## MgCr2O4 (Fd-3m)
PBE+U results
calculated minimum direct energy gap: 2.97 eV
observed: MgCr2O4 (Fd-3m): band gap = 3.1 eV (nanostructure)

## La2MgTiO6 (P21/c), on the r2SCAN structure
LC-ωPBE results
calculated minimum direct energy gap: 10.37 eV

## Re4Si7 (Cm, no. 8)
B3LYP results
calculated minimum direct energy gap: 0.99 eV
observed: ReSi1.75 (alloy, triclinic, P1): smallest direct gap = 0.36 eV (298 K, optical measurements)

## AuI (P42/ncm)
r2SCAN0 results
calculated minimum direct energy gap: 4.12 eV